Within r2SCAN meta-GGA, NaB6C (space group Amm2, no. 38) (+2% biaxial strain in the (001) plane) is found to have an electron band mass of 0.35 m_0.
C15H10O2 (space group P-1) was studied in GW (G0W0 from PBEsol), where its theoretical electronic band gap equals 3.61 eV.
FeCo7 (space group P-6m2, no. 187) was studied in MEAM (force field), where its VRH shear modulus G equals 77.85 GPa, its aggregate Young's modulus Y (VRH) equals 207.3 GPa, its single-crystal elastic constant C11 equals 323.0 GPa, its single-crystal elastic constant C12 equals 161.9 GPa, its single-crystal elastic constant C13 equals 130.8 GPa and its single-crystal elastic constant C33 equals 351.1 GPa.
Pb3CdS2Se2 (space group R3m, no. 160) (-0.75% biaxial strain in the (11-20) plane) was studied in HSE12s, where its theoretical electronic band gap equals 0.96 eV.
Pd7Cu (space group Fm-3m) was studied in WC, where its DOS within ~0.2 eV of EF equals 1.624 states/eV per atom.
Within AM05, ZrTa2Fe3 (space group P4/mmm, no. 123) is found to have a DOS within ~0.2 eV of EF of 0.814 states/eV per atom, a near-EF spin polarization of 56.37 % and a largest on-site spin moment of 0.803 Bohr magnetons.
Within rev-vdW-DF2, rhombohedral P (-2% biaxial strain in the (0001) plane) is found to have an optical reflectivity at a wavelength of 589 nm of 58.89 %, a n at 589 nm of 4.535, a 589 nm extinction coefficient of 3.673, a n at 193 nm of 1.050 and a 193 nm extinction coefficient of 3.079. Experiment gives unstrained P (white, I-43m) a refractive index of 2.144 (at 589 nm, 298 K).
Within DFT-LDA, Ba4RhAu (space group C2/m) is found to have an E_f of -0.29 eV/atom.
LaZnHfAs3 (space group P21/m, no. 11) (+2.4% uniaxial strain along [001]) was studied in MS-B86bl, where its DOS within ~0.4 eV of EF equals 0.130 states/eV per atom.
Within HSE06 hybrid DFT, ordered CdAl1.5Ga0.5Te4 (space group C2, no. 5) is found to have a theoretical electronic band gap of 2.42 eV.
In5N2As2Sb (space group R3m, no. 160) was studied in PET-MAD-S 1.6 (machine-learned potential) (remark: without LO-TO splitting), where its ω_max(Γ) equals 536 cm-1.
K2CdSiS4 (space group I-42m, no. 121) was studied in r2SCAN meta-GGA, where its lowest Γ-point phonon frequency excluding acoustic modes (imaginary reported as negative) equals 47.11 cm-1.
Within HSE06 hybrid DFT, KMg4PAs2 (space group P4/mmm) (at 3 GPa) is found to have an atomic volume of 22.7 Å^3/atom.
Within r2SCAN+D3(BJ), C18H10Br2N2O4 (space group P21/c, no. 14) is found to have an atomic volume of 10.3 Å^3/atom. As measured, it has a volume of 11.16 Å³/atom (300 K, diffraction).
Within r2SCAN meta-GGA, Ag3Cu3Sn2 (space group Pmmm, no. 47) is found to have a DOS within ~0.2 eV of EF of 0.268 states/eV per atom, a VRH shear modulus G of 25.20 GPa, an aggregate Young's modulus Y (VRH) of 69.84 GPa, a Poisson's ratio (Voigt–Reuss–Hill average) of 0.386, a polycrystalline longitudinal elastic wave velocity vl of 3.781 km/s and a polycrystalline transverse sound velocity of 1.633 km/s.
EuCa6 (space group R-3, no. 148) was studied in r2SCAN meta-GGA (remark: doubtful: the average over energy may be far from the value at the Fermi level itself, and can even change the other way), where its DOS within ~0.2 eV of EF equals 1.169 states/eV per atom.
Hf3Zr3GeSi2 (space group P-62m, no. 189) (+1% biaxial strain in the (11-20) plane) was studied in DFT (PBEsol), where its DOS within ~0.2 eV of EF equals 0.616 states/eV per atom, its elastic strain energy equals 2.995 meV per atom and its mean in-plane stress σ∥ (positive = tensile) equals 2.338 GPa.
Within HSE06 hybrid DFT, Rb3BiAs6Se12 (space group P-3, no. 147) (on the lattice of K3BiAs6Se12) is found to have an average nearest-neighbour interatomic distance of 2.560 Å and a Rb-site bond distance averaged over the first neighbor shell of 3.752 Å.
RbInAs (space group C2/m, no. 12) was studied in DFT (PBEsol) (remark: without LO-TO splitting), where its ω_max(Γ) equals 184 cm-1.
Within r2SCAN+rVV10, C4H16Cl6N2Pt (space group Immm, no. 71) (-2.4% uniaxial strain along [100]) (remark: doubtful) is found to have a hole effective mass (harmonic mean over directions) of 4.795 m_0.
Within r2SCAN+rVV10, HfVSe3Te (space group Pm) (on the lattice of HfTaSe3Te) is found to have an average nearest-neighbour interatomic distance of 2.604 Å and a mean distance between the vanadium site and the 6 closest atoms of 2.610 Å.
Within DFT (PBEsol), MgSnN2 (space group R-3m) is found to have a lowest Γ-point phonon frequency excluding acoustic modes (imaginary reported as negative) of 188.8 cm-1.
NbSnS2Se2 (space group P-3m1, no. 164) was studied in vdW-DF-cx (remark: doubtful: it includes the strain energy of another functional's geometry), where its E_f equals -0.69 eV/atom.
Within vdW-DF3-opt2, Ag3In5 (space group Pmmm) (remark: doubtful: it includes the strain energy of another functional's geometry) is found to have an E_f of 0.04 eV/atom.
Within HSE06 hybrid DFT, B20 CoGe (space group P213) (-3.6% biaxial strain in the (001) plane, other dimensions held) is found to have a theoretical electronic band gap of 0.00 eV. In the lab, unstrained CoGe (P213) shows a band gap of 0 eV (metallic, no gap).
Within MVS, TaIrCo4 (space group F-43m, no. 216) (+1.5% biaxial strain in the (001) plane) is found to have a DOS within ~0.2 eV of EF of 1.023 states/eV per atom, a near-EF spin polarization of -65.00 % and a largest on-site spin moment of 1.853 Bohr magnetons.
Within DFT (PBEsol), RbY2TlSe4 (space group P-6m2) (+2% biaxial strain in the (11-20) plane) is found to have an atomic volume of 29.4 Å^3/atom.
Within rev-vdW-DF2, Si3N (space group Cmmm, no. 65) is found to have an E_f of 0.57 eV/atom.
Within GAM, ordered MgPbS1.5Se0.5 (space group Cmm2, no. 35) is found to have a lowest Γ-point phonon frequency excluding acoustic modes (imaginary reported as negative) of 42.95 cm-1.
SrCaPd2Ga4Si2 (space group C2) was studied in rev-vdW-DF2, where its DOS within ~0.2 eV of EF equals 0.299 states/eV per atom.
Within RPA@r2SCAN, TiTaNb2W4 (space group C2/m) is found to have an E_f of -0.01 eV/atom.
TaPdHg2 (space group P4/mmm, no. 123) was studied in PET-OMat-S (machine-learned potential), where its lowest Γ-point phonon frequency excluding acoustic modes (imaginary reported as negative) equals -51.07 cm-1.